Relaxed structures from a DFT study of C on F's site in CaF2 (Fm-3m)

They can include metastable forms and reference structures, such as a clean host or a free molecule. Learned potentials proposed many of the starting structures, and made any amorphous part.

A periodic cell (CCa39F77, charge -1, atomic moments summing to 1 μB), relaxed in r2SCAN:
117
Lattice="-8.1575 5.4383 8.1575 -8.1575 -8.1575 5.4383 8.1575 5.4383 8.1575" pbc="T T T"
F -1.388 -1.378 1.371
Ca -2.743 0.001 2.722
F -4.042 -4.057 4.058
F -4.089 -1.353 4.092
F -1.367 -1.365 4.083
F -4.093 1.367 4.082
F -1.388 1.351 4.101
F 1.362 1.358 4.176
Ca -2.716 -2.719 5.439
Ca -5.443 0.009 5.446
Ca 0.008 0.005 5.424
Ca -2.721 2.719 5.436
Ca 2.711 2.714 5.426
Ca -5.397 -5.456 5.457
C -6.805 -6.797 6.799
F -4.05 -4.056 6.81
F -6.795 -3.978 6.798
F -1.358 -1.355 6.799
F -6.798 -1.317 6.8
F -4.077 -1.349 6.799
F -6.799 1.375 6.799
F -4.08 1.361 6.8
F -1.361 1.358 6.804
F 1.361 1.358 6.837
F -6.802 4.076 6.786
F -4.067 4.074 6.79
F -1.348 4.068 6.8
F 1.355 4.075 6.803
F 4.064 4.08 6.804
Ca -8.201 -5.453 8.14
Ca -5.445 -2.732 8.153
Ca -8.157 0.002 8.157
Ca -2.72 0.002 8.157
Ca -5.445 2.736 8.162
Ca 0.005 2.711 8.162
Ca -2.695 5.436 8.156
Ca 2.709 5.437 8.16
F -9.553 -4.055 9.535
F -6.802 -4.072 9.529
F -4.069 -4.071 9.524
F -9.517 -1.354 9.516
F -6.798 -1.37 9.515
F -4.08 -1.358 9.514
F -1.361 -1.357 9.509
F -6.799 1.321 9.518
F -9.519 1.356 9.517
F -4.078 1.355 9.513
F -1.36 1.356 9.518
F 1.362 1.358 9.526
F -6.797 3.979 9.515
F -4.05 4.06 9.509
F -1.342 4.071 9.52
F 1.359 4.073 9.524
F 4.063 4.073 9.521
Ca -8.155 -2.731 10.866
Ca -2.723 -2.716 10.879
Ca -10.873 0 10.879
Ca -5.443 -0.004 10.869
Ca 0.008 -0.004 10.891
Ca -8.15 2.732 10.872
Ca -2.715 2.721 10.875
Ca 2.718 2.71 10.889
Ca 0.01 5.442 10.879
Ca -5.397 5.458 10.859
F -12.207 -1.369 12.218
F -9.499 -1.362 12.226
F -6.8 -1.365 12.232
F -4.096 -1.364 12.229
F -1.387 -1.347 12.218
F -9.503 1.358 12.238
F -6.792 1.354 12.233
F -4.089 1.356 12.226
F -1.367 1.368 12.23
F 1.364 1.373 12.232
F -6.791 4.068 12.242
F -1.344 4.085 12.237
F 1.367 4.089 12.238
F -1.342 6.805 12.245
F 1.358 6.807 12.244
F -4.039 4.058 12.256
F -4.049 6.809 12.257
Ca -0.044 -2.701 13.612
Ca -8.147 -0.001 13.593
Ca -2.743 0.003 13.594
Ca -5.439 2.732 13.583
Ca 0.01 2.709 13.602
Ca -2.714 5.441 13.594
Ca 0.001 8.173 13.607
F -6.797 1.367 14.95
F -1.388 1.381 14.945
F -6.797 4.081 14.944
F -1.395 9.498 14.934
F -12.012 -1.358 14.954
F -9.43 -1.36 14.956
F -6.797 -1.357 14.956
F -4.167 -1.356 14.956
F -1.585 -1.356 14.956
F -9.5 1.367 14.95
F -4.094 1.372 14.951
F -4.079 4.084 14.96
F -1.358 4.085 14.954
F -4.077 6.798 14.96
F -1.36 6.797 14.961
Ca -10.853 0.004 16.316
Ca -5.449 0.006 16.313
Ca -8.153 2.729 16.309
Ca -2.722 2.719 16.314
Ca -5.439 5.44 16.315
Ca -2.724 8.161 16.317
F -6.799 4.082 17.636
F -9.508 1.374 17.671
F -6.803 1.366 17.666
F -4.094 1.363 17.673
F -4.076 4.08 17.668
F -4.08 6.798 17.672
Ca -5.446 2.726 19.046
F -6.796 4.083 20.295

A periodic cell (CCa39F77, charge +1, atomic moments summing to 1.2 μB), relaxed in r2SCAN:
117
Lattice="-8.1575 5.4383 8.1575 -8.1575 -8.1575 5.4383 8.1575 5.4383 8.1575" pbc="T T T"
F -1.373 -1.238 1.304
Ca -2.759 -0.075 2.798
F -1.375 1.428 3.968
F -4.069 -4.066 4.073
F -4.085 -1.383 4.1
F -1.349 -1.341 4.077
F -4.078 1.344 4.084
F 1.366 1.434 4.12
Ca -5.411 -5.399 5.399
Ca -5.445 -0.021 5.449
Ca 0.009 0.023 5.44
Ca -2.702 -2.721 5.458
Ca -2.729 2.735 5.461
Ca 2.755 2.736 5.481
F -6.736 3.962 6.672
F -8.634 -6.752 6.751
C -7.165 -6.799 6.799
F -4.077 -4.074 6.792
F -6.798 -1.369 6.807
F -4.059 -1.354 6.802
F -1.342 -1.348 6.799
F -6.793 1.327 6.783
F -4.064 1.35 6.79
F -1.35 1.376 6.755
F 1.369 1.372 6.809
F -4.067 4.086 6.795
F -1.35 4.098 6.831
F 1.378 4.104 6.839
F 4.098 4.1 6.822
F -6.793 -4.049 6.864
Ca -5.406 2.684 8.145
Ca -5.406 -2.678 8.169
Ca -8.154 0.003 8.156
Ca -2.693 -0.001 8.151
Ca 0.012 2.725 8.16
Ca -8.128 -5.163 8.428
F -6.79 4.047 9.445
F -4.07 -4.082 9.515
F -9.512 -1.311 9.528
F -6.793 -1.325 9.528
F -4.062 -1.343 9.522
F 1.357 1.349 9.532
F -9.511 1.423 9.51
F -6.794 1.37 9.508
F -4.057 1.358 9.505
F -1.348 1.354 9.51
F -4.077 4.08 9.521
F -1.357 4.082 9.518
F 1.371 4.08 9.524
F 4.079 4.074 9.541
F -9.546 -3.961 9.625
F -6.74 -3.958 9.64
F -1.35 -1.368 9.551
Ca -2.732 -2.728 10.851
Ca -10.867 0.024 10.872
Ca -5.444 0.024 10.866
Ca 0.012 -0.019 10.87
Ca -8.146 2.735 10.861
Ca -2.704 2.73 10.859
Ca 2.703 2.707 10.874
Ca -5.412 5.401 10.914
Ca 0.011 5.418 10.864
Ca -8.149 -2.634 10.961
F -12.237 -1.347 12.227
F -4.078 -1.335 12.228
F -1.345 1.344 12.229
F -9.507 1.387 12.231
F -6.798 1.392 12.225
F -4.078 1.384 12.213
F -6.803 4.112 12.219
F -4.071 4.07 12.241
F -1.349 4.057 12.242
F 1.358 4.051 12.244
F -4.079 6.787 12.243
F -1.368 6.762 12.207
F 1.381 6.764 12.206
F -1.376 -1.424 12.326
F -9.526 -1.319 12.264
F -6.777 -1.32 12.268
F 1.355 1.33 12.257
Ca -2.752 0.077 13.515
Ca 0.007 8.075 13.511
Ca -10.887 -2.711 13.599
Ca -5.406 -2.711 13.605
Ca -8.145 0.026 13.607
Ca -5.448 2.729 13.593
Ca 0.007 2.708 13.611
Ca -2.71 5.42 13.598
F -1.388 9.403 14.847
F -6.785 1.364 14.948
F -4.077 1.367 14.927
F -6.798 4.091 14.936
F -1.355 6.756 14.947
F -12.327 -1.357 14.952
F -9.515 -1.357 14.955
F -6.723 -1.358 14.955
F -3.829 -1.359 14.954
F -1.378 1.26 15.014
F -9.516 1.358 14.95
F -1.355 4.029 14.96
F -4.085 4.082 14.957
F -4.07 6.795 14.959
Ca 0.031 10.604 16.043
Ca -10.887 -0.005 16.31
Ca -5.407 -0.002 16.301
Ca -8.152 2.717 16.307
Ca -2.732 2.746 16.317
Ca -5.445 5.443 16.318
Ca -2.733 8.136 16.309
F -9.51 1.346 17.644
F -6.783 1.337 17.628
F -4.062 1.344 17.651
F -6.79 4.065 17.661
F -4.069 4.084 17.667
F -4.081 6.801 17.674
Ca -5.404 2.706 18.988
F -6.794 4.006 20.351

A periodic cell (CCa39F77, charge +3), relaxed in r2SCAN:
117
Lattice="-8.1575 5.4383 8.1575 -8.1575 -8.1575 5.4383 8.1575 5.4383 8.1575" pbc="T T T"
F -1.356 -1.197 1.353
Ca -2.804 -0.107 2.831
F 1.208 1.405 3.014
F -4.033 -4.083 4.01
F -4.124 -1.423 4.122
F -1.389 -1.366 4.116
F -4.096 1.316 4.111
F -1.365 1.412 4.087
Ca -5.226 -5.515 5.201
Ca -5.472 -0.071 5.442
Ca -2.754 -2.757 5.469
Ca -0.115 -0.102 5.542
Ca -2.832 2.704 5.543
Ca 2.815 2.822 5.529
F 1.324 1.393 6.537
F -6.767 3.919 6.705
F -4.286 -4.112 6.779
F -6.836 -1.701 6.823
F -4.095 -1.381 6.84
F -6.817 1.208 6.781
F -4.109 1.293 6.812
F -1.392 1.337 6.807
F -4.108 4.062 6.811
F -1.329 4.055 6.819
F 1.393 4.13 6.79
F -8.524 -6.736 6.912
F -6.912 -5.251 6.858
F -1.411 -1.412 6.856
F 4.115 4.128 6.85
C -7.074 -6.676 7.01
Ca -8.176 -0.024 8.15
Ca -5.439 2.62 8.131
Ca 0.01 2.718 8.141
Ca -2.673 5.404 8.124
Ca -2.716 -0.018 8.204
Ca -5.34 -2.648 8.273
Ca -8.567 -5.033 8.555
F -4.009 3.983 9.45
F -6.838 -4.101 9.502
F -4.071 -4.074 9.543
F -6.788 -1.368 9.541
F -9.513 -1.302 9.487
F -4.08 1.328 9.519
F -1.326 1.329 9.519
F 1.347 1.349 9.505
F -9.5 1.437 9.506
F -6.824 1.354 9.515
F -6.763 4.061 9.48
F -1.332 4.059 9.496
F 1.373 4.079 9.496
F -4.053 -1.352 9.582
F -1.345 -1.375 9.606
F 4.075 4.082 9.559
F -9.765 -3.82 9.75
Ca -10.831 0.031 10.82
Ca -2.683 2.68 10.828
Ca -5.238 5.202 10.818
Ca -0.008 5.443 10.831
Ca -2.695 -2.71 10.915
Ca -5.461 0.036 10.894
Ca 0.018 -0.029 10.902
Ca -8.164 2.746 10.884
Ca 2.692 2.711 10.856
Ca -8.154 -2.598 10.987
F -12.148 -1.425 12.13
F -1.361 1.34 12.217
F -9.514 1.387 12.24
F -6.813 1.448 12.236
F -4.107 1.394 12.216
F -4.037 4.015 12.238
F -1.395 4.099 12.19
F 1.322 4.056 12.217
F -6.797 4.261 12.244
F 1.346 6.749 12.216
F -4.293 6.776 12.22
F -1.456 6.774 12.198
F -9.507 -1.316 12.251
F -6.782 -1.297 12.283
F -4.078 -1.327 12.254
F -1.337 -1.397 12.427
F 1.376 1.326 12.377
Ca -2.801 0.093 13.502
Ca -0.11 2.791 13.477
Ca -0.026 8.052 13.526
Ca -5.404 -2.686 13.629
Ca -8.167 0.042 13.62
Ca -5.48 2.742 13.613
Ca -2.761 5.453 13.591
F -12.3 -1.419 14.901
F -9.539 -1.36 14.945
F -4.085 1.391 14.932
F -4.146 4.132 14.933
F -1.408 4.057 14.917
F -1.363 9.426 14.896
F -6.734 -1.349 14.956
F -3.79 -1.336 14.994
F -9.605 1.336 14.971
F -1.351 1.349 14.985
F -6.817 1.371 14.965
F -6.857 4.085 14.986
F -4.096 6.84 14.959
F -1.383 6.757 14.953
Ca 0.06 10.621 16.102
Ca -10.931 -0.021 16.304
Ca -5.438 -0.01 16.317
Ca -2.843 2.83 16.304
Ca -5.476 5.46 16.301
Ca -2.725 8.153 16.329
Ca -8.182 2.678 16.356
F -4.117 1.327 17.643
F -4.119 4.116 17.646
F -9.555 1.326 17.672
F -6.825 1.317 17.655
F -6.806 4.067 17.703
F -4.093 6.807 17.653
Ca -5.428 2.664 18.975
F -6.753 3.997 20.433

A periodic cell (CCa39F77, charge -2, atomic moments summing to 0.5 μB), relaxed in r2SCAN:
117
Lattice="-8.1575 5.4383 8.1575 -8.1575 -8.1575 5.4383 8.1575 5.4383 8.1575" pbc="T T T"
F -1.394 -1.386 1.378
Ca -2.73 -0.003 2.721
F -4.045 -4.059 4.048
F -4.095 -1.351 4.098
F -1.379 -1.384 4.093
F -1.395 1.329 4.112
F -4.097 1.366 4.08
F 1.364 1.353 4.334
Ca -2.737 -2.737 5.437
Ca -5.444 0.01 5.446
Ca -0.003 -0.006 5.44
Ca -2.705 2.716 5.422
Ca -8.117 -8.076 5.479
Ca -5.476 -5.523 5.484
Ca 2.723 2.719 5.45
C -6.794 -6.798 6.8
F -4.048 -4.051 6.821
F -6.801 -3.924 6.801
F -1.374 -1.367 6.803
F -6.799 -1.295 6.802
F -4.081 -1.347 6.8
F -6.801 1.378 6.794
F -4.077 1.358 6.794
F -1.367 1.356 6.813
F -6.779 4.063 6.763
F -4.055 4.062 6.774
F -1.343 4.061 6.808
F 1.355 4.079 6.821
F 4.072 4.089 6.821
F 1.357 1.359 6.904
Ca -8.115 -5.522 8.117
Ca -5.444 -2.739 8.154
Ca -8.155 0.001 8.158
Ca -2.727 0.001 8.157
Ca -5.444 2.741 8.162
Ca 0 2.713 8.173
Ca -2.708 5.434 8.156
Ca 2.712 5.435 8.165
F -9.547 -4.056 9.543
F -4.059 -4.063 9.54
F -9.514 -1.354 9.516
F -6.8 -1.375 9.519
F -4.077 -1.357 9.52
F -1.366 -1.356 9.499
F -9.523 1.348 9.514
F -6.801 1.298 9.517
F -4.081 1.349 9.511
F -1.377 1.366 9.512
F 1.363 1.366 9.544
F -6.802 3.926 9.51
F -4.049 4.054 9.497
F -1.342 4.075 9.53
F 1.359 4.076 9.534
F 4.058 4.069 9.526
F -6.779 -4.062 9.554
Ca -5.478 5.528 10.832
Ca -8.16 -2.743 10.863
Ca -2.707 -2.716 10.89
Ca -10.881 -0.001 10.884
Ca -5.445 -0.007 10.867
Ca -0.003 0.005 10.875
Ca -8.155 2.73 10.866
Ca -2.737 2.738 10.877
Ca 2.721 2.704 10.903
Ca 0.006 5.443 10.885
F -12.197 -1.385 12.201
F -9.496 -1.367 12.224
F -6.801 -1.371 12.233
F -4.1 -1.366 12.229
F -1.396 -1.33 12.203
F -9.506 1.346 12.239
F -6.795 1.343 12.231
F -4.095 1.352 12.218
F -1.379 1.383 12.219
F 1.341 1.39 12.224
F -6.815 4.049 12.248
F -1.349 4.093 12.236
F 1.364 4.098 12.24
F -1.339 6.806 12.246
F 1.358 6.81 12.242
F -4.044 4.06 12.264
F -4.038 6.825 12.274
Ca -8.152 -0.004 13.589
Ca -2.73 0.004 13.592
Ca -5.435 2.735 13.569
Ca 0.004 2.71 13.605
Ca -2.724 5.44 13.588
Ca -0.003 8.182 13.609
F -9.5 1.362 14.942
F -6.797 1.362 14.94
F -4.097 1.372 14.945
F -1.393 1.387 14.937
F -6.794 4.072 14.926
F -1.392 9.493 14.925
F -11.979 -1.358 14.953
F -9.417 -1.362 14.956
F -6.797 -1.359 14.955
F -4.175 -1.359 14.954
F -1.61 -1.357 14.955
F -4.077 4.081 14.964
F -1.361 4.091 14.957
F -4.067 6.798 14.97
F -1.358 6.792 14.959
Ca -10.866 0.004 16.316
Ca -5.445 0.005 16.307
Ca -8.156 2.725 16.299
Ca -2.707 2.707 16.311
Ca -5.435 5.439 16.315
Ca -2.709 8.17 16.319
F -6.803 1.36 17.65
F -6.799 4.08 17.569
F -9.503 1.378 17.664
F -4.086 1.352 17.656
F -4.067 4.079 17.659
F -4.079 6.798 17.668
Ca -5.435 2.72 19.023
F -6.794 4.083 20.139

A periodic cell (CCa39F77, atomic moments summing to 0.5 μB), relaxed in r2SCAN:
117
Lattice="-8.1575 5.4383 8.1575 -8.1575 -8.1575 5.4383 8.1575 5.4383 8.1575" pbc="T T T"
F -1.375 -1.374 1.348
Ca -2.718 0.01 2.716
F -4.038 -4.036 4.04
F -4.074 -1.345 4.078
F -1.346 -1.344 4.067
F -4.081 1.367 4.08
F -1.379 1.377 4.101
F 1.357 1.358 4.111
Ca -5.365 -5.366 5.366
Ca -2.699 -2.695 5.432
Ca -5.437 0.004 5.437
Ca 0.004 0.006 5.44
Ca 2.713 2.715 5.435
Ca -2.739 2.726 5.459
C -6.797 -6.797 6.797
F -4.06 -4.057 6.78
F -6.797 -4.043 6.799
F -4.074 -1.353 6.792
F -1.354 -1.352 6.796
F -6.797 -1.347 6.796
F -6.797 1.363 6.793
F -4.084 1.362 6.805
F -1.364 1.364 6.802
F 1.358 1.361 6.81
F -6.814 4.065 6.781
F -4.091 4.09 6.811
F -1.363 4.082 6.811
F 1.356 4.079 6.799
F 4.067 4.076 6.793
Ca -5.442 -2.716 8.15
Ca -8.227 -5.369 8.227
Ca -8.149 0.001 8.158
Ca -2.719 0.001 8.157
Ca -5.442 2.718 8.162
Ca -0.001 2.719 8.159
Ca -2.718 5.443 8.165
F -6.812 -4.062 9.532
F -4.092 -4.088 9.502
F -9.513 -1.351 9.518
F -6.795 -1.361 9.519
F -4.084 -1.361 9.509
F -1.364 -1.364 9.512
F -6.794 1.348 9.52
F -9.513 1.362 9.51
F -4.074 1.356 9.518
F -1.354 1.352 9.52
F 1.36 1.361 9.517
F -6.794 4.041 9.514
F -4.059 4.06 9.534
F -1.355 4.075 9.522
F 1.359 4.083 9.514
F 4.078 4.086 9.509
F -9.553 -4.043 9.555
Ca -8.157 -2.704 10.894
Ca -2.74 -2.725 10.856
Ca -10.859 0.007 10.863
Ca -5.436 -0.001 10.876
Ca 0.005 -0.008 10.877
Ca -8.15 2.72 10.874
Ca -2.699 2.698 10.881
Ca 2.72 2.739 10.861
Ca -5.369 5.369 10.945
Ca 0.003 5.436 10.874
F -9.513 -1.351 12.239
F -6.797 -1.354 12.241
F -4.081 -1.366 12.231
F -1.379 -1.378 12.22
F -12.218 -1.345 12.219
F -4.074 1.348 12.241
F -1.347 1.345 12.245
F -9.505 1.367 12.236
F -6.791 1.358 12.238
F 1.373 1.377 12.223
F -1.348 4.073 12.239
F 1.366 4.084 12.234
F -4.062 6.784 12.249
F -1.36 6.791 12.231
F 1.358 6.795 12.235
F -4.04 4.039 12.271
F -6.783 4.063 12.254
Ca -5.441 -2.716 13.593
Ca -8.155 0.004 13.6
Ca -2.72 -0.007 13.599
Ca -5.435 2.701 13.612
Ca 0.005 2.719 13.6
Ca -2.703 5.433 13.61
Ca -0.003 8.143 13.578
F -9.515 1.365 14.948
F -1.396 9.482 14.915
F -12.199 -1.357 14.955
F -9.503 -1.358 14.958
F -6.797 -1.358 14.956
F -4.092 -1.358 14.957
F -1.393 -1.359 14.954
F -6.798 1.357 14.962
F -4.078 1.357 14.964
F -1.379 1.374 14.971
F -6.799 4.076 14.952
F -4.083 4.08 14.965
F -1.355 4.077 14.961
F -4.081 6.791 14.951
F -1.357 6.791 14.959
Ca -0.069 10.807 16.247
Ca -10.876 -0.001 16.308
Ca -5.44 -0.002 16.319
Ca -8.16 2.72 16.312
Ca -2.734 2.734 16.322
Ca -5.446 5.438 16.314
Ca -2.736 8.145 16.31
F -9.523 1.359 17.664
F -6.803 1.359 17.671
F -4.09 1.364 17.682
F -6.801 4.076 17.663
F -4.081 4.086 17.674
F -4.083 6.798 17.667
Ca -5.444 2.723 19.034
F -6.794 4.081 20.359

A periodic cell (CCa39F77, charge +2, atomic moments summing to 0.6 μB), relaxed in r2SCAN:
117
Lattice="-8.1575 5.4383 8.1575 -8.1575 -8.1575 5.4383 8.1575 5.4383 8.1575" pbc="T T T"
F -1.354 -1.218 1.334
Ca -2.769 -0.068 2.807
F 1.222 1.34 3.044
F -1.299 1.478 4.007
F -4.09 -4.075 4.073
F -4.093 -1.387 4.099
F -1.37 -1.351 4.088
F -4.068 1.348 4.079
Ca -5.418 -5.419 5.395
Ca -5.457 -0.029 5.436
Ca -2.743 -2.753 5.456
Ca -0.095 -0.064 5.486
Ca -2.756 2.731 5.468
Ca 2.821 2.817 5.527
F 1.345 1.384 6.536
F -6.752 3.961 6.696
F -6.866 -4.054 6.846
F -4.122 -4.111 6.801
F -6.819 -1.379 6.798
F -4.091 -1.381 6.802
F -1.391 -1.387 6.819
F -6.809 1.314 6.774
F -4.074 1.327 6.776
F -1.375 1.347 6.774
F -4.077 4.082 6.785
F -1.34 4.081 6.804
F 1.399 4.119 6.837
F 4.119 4.124 6.843
F -8.509 -6.797 6.898
C -7.05 -6.804 7.02
Ca -5.413 2.638 8.112
Ca 0.006 2.729 8.127
Ca -5.429 -2.703 8.159
Ca -8.174 -0.001 8.15
Ca -2.728 -0.023 8.167
Ca -8.347 -4.954 8.337
F 1.349 1.355 9.445
F -3.992 3.978 9.449
F -4.077 -4.083 9.524
F -6.815 -1.39 9.518
F -4.088 -1.377 9.518
F -9.534 -1.289 9.517
F -6.808 1.348 9.504
F -4.069 1.323 9.5
F -1.33 1.331 9.49
F -9.513 1.435 9.52
F -6.75 4.026 9.463
F -1.335 4.069 9.495
F 1.373 4.08 9.509
F 4.088 4.089 9.549
F -6.798 -4.11 9.632
F -9.656 -3.867 9.641
F -1.362 -1.37 9.57
Ca -2.655 2.669 10.835
Ca -5.223 5.191 10.827
Ca 0.005 5.429 10.844
Ca -2.719 -2.711 10.873
Ca -10.882 0.035 10.87
Ca -5.463 0.008 10.852
Ca 0.012 -0.025 10.875
Ca -8.155 2.737 10.867
Ca 2.702 2.711 10.857
Ca -8.156 -2.625 10.97
F -12.241 -1.352 12.223
F -4.098 -1.334 12.217
F -1.348 1.331 12.216
F 1.353 1.331 12.226
F -9.517 1.389 12.235
F -6.813 1.424 12.222
F -4.118 1.385 12.188
F -4.007 3.998 12.238
F -1.348 4.07 12.217
F 1.353 4.058 12.222
F -6.782 4.222 12.23
F -1.432 6.763 12.209
F 1.358 6.766 12.205
F -9.527 -1.319 12.252
F -6.79 -1.306 12.268
F -4.26 6.75 12.251
F -1.377 -1.415 12.392
Ca -2.812 0.089 13.484
Ca -0.015 8.075 13.521
Ca -10.859 -2.717 13.566
Ca -5.404 -2.69 13.626
Ca -8.162 0.031 13.614
Ca -5.479 2.738 13.6
Ca -0.005 2.733 13.562
Ca -2.728 5.427 13.601
F -12.294 -1.416 14.95
F -9.522 -1.362 14.95
F -1.482 1.33 14.942
F -4.13 1.385 14.922
F -1.383 4.037 14.945
F -4.132 4.115 14.935
F -1.375 6.761 14.949
F -1.373 9.421 14.874
F -6.727 -1.345 14.954
F -3.816 -1.343 14.961
F -9.549 1.346 14.962
F -6.816 1.373 14.955
F -6.849 4.093 14.962
F -4.078 6.828 14.971
Ca 0.04 10.62 16.085
Ca -10.908 -0.02 16.305
Ca -5.431 0.006 16.311
Ca -8.177 2.695 16.337
Ca -2.821 2.807 16.306
Ca -5.464 5.451 16.292
Ca -2.72 8.151 16.333
F -6.811 1.338 17.647
F -4.099 1.357 17.649
F -9.541 1.335 17.659
F -6.804 4.072 17.687
F -4.113 4.112 17.666
F -4.094 6.807 17.664
Ca -5.427 2.709 19.007
F -6.805 4.017 20.438

A periodic cell (CCa39F77, charge +5), relaxed in r2SCAN:
117
Lattice="-8.1575 5.4383 8.1575 -8.1575 -8.1575 5.4383 8.1575 5.4383 8.1575" pbc="T T T"
F -1.445 -1.395 1.43
Ca -2.746 0.021 2.771
F 1.346 1.399 3.812
F -4.091 -4.076 4.068
F -1.405 -1.28 4.134
F -4.077 1.342 4.107
F -1.367 1.433 4.094
F -4.186 -1.474 4.207
Ca -2.676 2.754 5.416
Ca 2.717 2.765 5.432
Ca -5.51 -3.017 5.474
Ca -2.536 -2.685 5.516
Ca -0.03 0.063 5.486
Ca -5.436 0.199 5.515
F -5.943 -5.48 5.972
F -6.752 -1.272 6.731
F 1.372 1.381 6.716
F -9.236 -6.8 6.841
F -4.162 -1.352 6.807
F -1.373 -1.302 6.849
F -1.389 1.384 6.81
F -4.074 1.548 6.833
F -1.298 4.062 6.78
F 1.37 4.107 6.814
F 4.083 4.091 6.822
F -6.81 4.304 6.762
F -4.046 4.436 6.79
F -4.057 -3.928 6.921
F -7.004 -3.708 7.015
F -6.797 1.52 7.054
Ca -8.233 -0.051 8.047
Ca 0.03 2.713 8.12
Ca -5.338 2.976 8.082
Ca -2.767 0.049 8.156
Ca -2.441 5.287 8.199
Ca 2.722 5.436 8.176
Ca -8.247 -5.241 8.269
Ca -5.44 -2.585 8.456
F 1.341 1.344 9.444
F -9.514 -1.304 9.491
F -1.392 -1.299 9.52
F -9.264 1.397 9.516
F -1.494 1.41 9.489
F 1.35 4.091 9.525
F 4.089 4.089 9.537
F -9.548 -3.961 9.568
F -6.807 -3.974 9.622
F -4.055 -4.016 9.596
F -4.04 -1.255 9.614
F -6.792 -1.065 9.559
F -4.4 1.515 9.562
F -6.835 3.948 9.587
F -1.291 4.021 9.565
F -4.036 4.32 9.558
Ca 2.709 2.718 10.661
Ca -10.767 0.137 10.79
Ca -0.113 0.131 10.781
Ca -2.664 -2.68 10.927
Ca -8.167 -2.628 10.91
Ca -2.794 2.725 10.891
Ca 0.001 5.439 10.93
Ca -8.261 2.806 11.02
Ca -5.348 -0.023 11.052
Ca -5.485 5.241 11.096
F -4.101 6.803 11.97
F -6.82 1.39 12.063
F -9.676 -1.33 12.233
F -13.735 -0.981 12.198
F -1.461 1.35 12.21
F 1.232 1.429 12.207
F -1.45 4.124 12.209
F -3.982 -1.375 12.302
F -1.067 -1.378 12.269
F -6.809 -1.337 12.284
F -9.515 1.391 12.279
F -4.079 1.356 12.311
F -4.123 4.032 12.316
F 1.377 3.988 12.314
F 1.337 6.782 12.323
F -1.37 6.851 12.261
F -6.869 4.072 12.363
C -13.489 -1.011 13.504
Ca -8.172 -0.002 13.622
Ca -0.305 2.746 13.57
Ca -2.768 5.481 13.575
Ca -0.026 8.16 13.612
F -12.177 -0.972 13.725
Ca -2.698 -0.015 13.651
Ca -5.456 2.684 13.682
F -13.981 -2.163 14.012
F -6.826 1.34 14.915
F -1.445 4.099 14.941
F -4.111 6.812 14.875
F -1.385 6.787 14.945
F -6.855 -1.381 14.98
F -4.015 -1.378 14.98
F -9.678 -1.34 14.995
F -4.106 1.343 14.987
F -9.476 1.378 15.004
F -1.46 1.366 14.986
F -6.818 4.093 15.039
F -4.109 4.094 15.024
F -1.388 9.468 14.98
Ca -5.452 -0.061 16.26
Ca -2.775 2.749 16.341
Ca -8.16 2.766 16.348
Ca -5.444 5.434 16.3
Ca -2.754 8.144 16.272
Ca -10.798 0.15 16.424
Ca -0.181 10.666 16.372
F -6.829 1.28 17.596
F -4.076 1.279 17.634
F -4.02 6.785 17.609
F -9.482 1.429 17.743
F -6.825 4.081 17.857
F -4.063 4.085 17.881
Ca -5.457 2.548 18.769
